Simulation summary

[Stillinger-Weber (force field)] ZnS (space group No. 156), biaxially strained by -1.5% in the (10-10) plane, cell otherwise fixed: energy relative to the unstrained structure = 5.612 meV atom⁻¹, average in-plane stress (σxx + σyy)/2 (tensile > 0) = -3.373 GPa
[r2SCAN] PtPdZr4Si4 (space group No. 12): V/N = 17.0 Å³/atom
[r2SCAN] Hf2SiO (space group No. 194), (0001) plane strained biaxially by +1.5%: lowest ω_opt(Γ) (< 0 if imaginary) = 59.91 cm⁻¹
[r2SCAN] B2 AlRh, uniaxial [110] strain of -1%: density = 8.204 g/cc, ⟨dNN⟩ = 2.565 Å, minimum distance from Rh to its nearest neighbors = 2.565 Å, largest Rh–ligand distance in the first coordination shell = 2.586 Å, average lateral strain = 0.283 %; vs measured: unstrained AlRh (Pm-3m): density = 8.1 g/cm³ (X-ray)
[r2SCAN+SOC] Cd4Se3Te (space group No. 160): V/N = 30.4 Å³/atom
[rMS-RPBEl] MoV2Si2 (space group No. 127): E_form = -0.43 eV per atom
[PBEsol] wurtzite LiI: theoretical lowest direct bandgap = 4.314 eV; vs measured: LiI (P63mc): optical gap = 6.12 eV (film, exciton spectrum)
[PBEsol] AuCaO2 (space group No. 12): static εr = 18.0
[rev-vdW-DF2] Sc3In3Ga2N8 (space group P2/m): me* = 0.20 m₀
[r2SCAN] AgZrHf (space group No. 129): V/N = 20.8 Å³/atom
[rev-vdW-DF2] As5P3 (space group No. 156), uniaxial [11-20] strain of +3%: average DOS within approximately ±0.2 eV of the Fermi level = 0.159 states/eV per atom
[HSE06] Al4NAs2Bi (space group No. 82): theoretical lowest direct bandgap = 0.486 eV
[PBEsol] Sc2LiNaTe4 (space group No. 82) (remark: without LO-TO splitting): highest optical phonon frequency at Γ = 267 cm⁻¹
[r2SCAN] MgPb3S4 (space group P3m1) (remark: without LO-TO splitting): highest optical phonon frequency at Γ = 346 cm⁻¹
[r2SCAN+D3(BJ)-ATM+SOC] Mo2GeSi3 (space group No. 129): average DOS within approximately ±0.4 eV of the Fermi level = 0.108 states/eV per atom
[HSE06] Hf4NbMoC6 (space group C2/m): V/N = 11.8 Å³/atom